First-principles data

1. ScYN₂ (space group P4/mmm, tetragonal): DFT (PBEsol) minimum optical phonon frequency ω_min at the Γ point (imaginary modes negative) -145.3 1/cm
2. TiS₂ (titanium disulfide) (space group P4₂/nmc, tetragonal): DFT (PBEsol) mean atomic volume 17.5 Å³ per atom; vs expt.: TiS2 (C2/m): volume = 39.12 Å³/atom (diffraction)